{"compound": "GeSiO4", "space_group": "Cmmm", "system": "(010) surface, 12.3 Å film", "method": "PBE", "EA [eV]": 5.97}
{"compound": "AlGa2Sb3", "space_group": "Imm2", "method": "PBE", "cell volume per atom [A^3/atom]": 30.1}
{"compound": "Mg3FeF8", "space_group": "Cmmm", "method": "PBEsol", "lattice parameter along the a axis [Å]": 6.557, "unit cell dimension b [Å]": 6.578, "cell length c [Å]": 6.218}
{"compound": "Pb2Si4C5Ge", "space_group": "Pm", "method": "PBE", "density of states within about 0.4 eV of the Fermi energy [states/eV per atom]": 0.146}
{"compound": "PtTiSe4", "space_group": "P-3m1", "system": "As_Se (next to 3 Ti), 6.25% As", "method": "MS2", "density of states within about 0.4 eV of the Fermi energy [states/eV per atom]": 0.218}
{"compound": "HfTeS", "system": "2D form", "method": "PBE", "WF [eV]": 4.91}
{"compound": "GaInAs2(11-20) surface", "space_group": "P3m1", "system": "8.4 Å film", "method": "r2SCAN+D4", "ionization potential (IP) [eV]": 5.36}
{"compound": "PtNiAl2", "space_group": "I4/mmm", "method": "SevenNet-0 (machine-learned potential)", "C44 [GPa]": 39.47, "ν_H": 0.433, "longitudinal wave velocity of the polycrystalline aggregate [km s⁻¹]": 4.460, "shear sound speed (polycrystalline) [km s⁻¹]": 1.530, "Debye temperature from elastic wave velocities [K]": 217.9}
{"compound": "Li2H2SeO5", "space_group": "P21", "method": "PBE+D3", "cell volume per atom [A^3/atom]": 11.1, "experiment": "volume = 11.30 Å³/atom (293 K, diffraction)"}
{"compound": "CuAgCo", "space_group": "P21/m", "method": "PBE", "lattice parameter along the a axis [Å]": 4.748, "unit cell dimension b [Å]": 2.692, "cell length c [Å]": 6.474, "ρ_calc [g/cm³]": 9.246, "⟨d_NN⟩ [Å]": 2.521, "lattice parameter β (conventional cell) [degrees]": 90.30}
{"compound": "Ge2SSe", "space_group": "P21/m", "method": "LDA", "formation energy [eV per atom]": -0.30}
{"compound": "ThCr2Si2-type Ru2BaAs2(101) surface", "system": "3.9 Å film", "method": "r2SCAN", "calculated band gap [eV]": 0.16, "experiment": "bulk Ru2BaAs2 (I4/mmm): band gap = 0 eV (metallic, no gap)"}